caesium tetrafluoroborate (P4/n); DFT (r2SCAN); volume: 16.6 Å³ per atom [expt.: CsBF4 (Pnma): volume 18.14 Å³/atom (diffraction)]
Al2CuKS3Se (Ama2); r2SCAN+rVV10, averaged at 300 K; avg. mh*: 0.90 m0